DFT results

Compound  Space group  Case  lab value  Functional  Volume [Å³/atom]
PtTe₅  Cmmm, orthorhombic  -  -  GGA-PBEsol  28.6
ZnCdSe₂  R3m, rhombohedral  -  -  WC  25.8
InGa₆P₃As₄  R3m, rhombohedral  -  -  GFN1-xTB (tight binding)  23.5
LiLa₂RuO₆  C2/m, monoclinic  ε_biax = -2.4% in the (001) plane  unstrained LiLa2RuO6 (P21/c): volume 12.20 Å³/atom (diffraction)  r²SCAN  11.7
Se (selenium)  Cmme, orthorhombic  at a pressure of 1.5 GPa  Se (P21/c) at ambient pressure: volume 28.47 Å³/atom (173 K, diffraction)  rVV10  27.8
Au₂AlGaO₄  R-3m, rhombohedral  -  -  GAM  12.4
HfTa₃Zr₄  Cmmm, orthorhombic  -  -  MACE-MPA-0 (machine-learned potential)  21.1
211 MAX phase vanadium aluminum carbide  -  ε_biax = -1.6% in the (11-20) plane  -  PET-MAD-S 1.6 (machine-learned potential)  11.5